{"compound": "3R-MoS2", "method": "r2SCAN+rVV10", "volume [Å³/atom]": 18.0, "observed": "volume 17.68 Å³/atom (diffraction)"}
{"compound": "pyrochlore Gd2Sn2O7", "method": "r2SCAN meta-GGA", "volume [Å³/atom]": 13.1}
{"compound": "(Ag0.125Cu0.875)2CdSiS4", "space_group": "Pmn21", "system": "statistically disordered mixed crystal", "method": "r2SCAN meta-GGA", "volume [Å³/atom]": 19.5}
{"compound": "NaGdS2", "space_group": "R-3m", "method": "r2SCAN meta-GGA", "volume [Å³/atom]": 23.2, "observed": "volume 23.27 Å³/atom (diffraction)"}
{"compound": "SrZn", "space_group": "R-3m", "method": "r2SCAN+rVV10", "volume [Å³/atom]": 33.9}
{"compound": "ZnTi0.625Ge0.375O3", "space_group": "R-3", "system": "random alloy", "method": "r2SCAN meta-GGA", "volume [Å³/atom]": 10.1}
{"compound": "(V0.625Nb0.375)2O5", "space_group": "C2/c", "system": "statistically disordered mixed crystal", "method": "r2SCAN meta-GGA", "volume [Å³/atom]": 10.9}
{"compound": "SrCuTe0.233S0.767F", "space_group": "P4/nmm", "system": "statistically disordered mixed crystal", "method": "r2SCAN meta-GGA", "volume [Å³/atom]": 17.9}
{"compound": "Na3SiSe4", "space_group": "P21/c", "method": "r2SCAN+rVV10", "volume [Å³/atom]": 25.7}
{"compound": "HgSeTe (Te fraction 0.5)", "space_group": "P3221", "system": "statistically disordered mixed crystal", "method": "r2SCAN+rVV10", "volume [Å³/atom]": 28.6}
{"compound": "(Sb0.625In0.375)2S3", "space_group": "Pnma", "system": "statistically disordered mixed crystal", "method": "r2SCAN+rVV10", "remark": "The cell didn't keep the structure that is given, since its atoms moved up to 1.2 Å from their sites, so its values are those of a distorted form", "volume [Å³/atom]": 24.2}
{"compound": "CaAl6(SO4)4(OH)12", "space_group": "R-3m", "method": "r2SCAN+rVV10", "volume [Å³/atom]": 9.0}
{"compound": "perovskite ScVO3", "method": "r2SCAN+U", "volume [Å³/atom]": 10.3}
{"compound": "GdNi0.75Fe0.25O3", "space_group": "Pnma", "system": "statistically disordered mixed crystal", "method": "r2SCAN+U", "volume [Å³/atom]": 11.1}
{"compound": "ZrC0.5N0.5", "space_group": "Fm-3m", "system": "random alloy", "method": "r2SCAN meta-GGA", "volume [Å³/atom]": 12.6}
{"compound": "SrV2O6", "space_group": "C2/c", "method": "r2SCAN meta-GGA", "volume [Å³/atom]": 17.7, "observed": "SrV2O6 (Pnma): volume 12.49 Å³/atom (diffraction)"}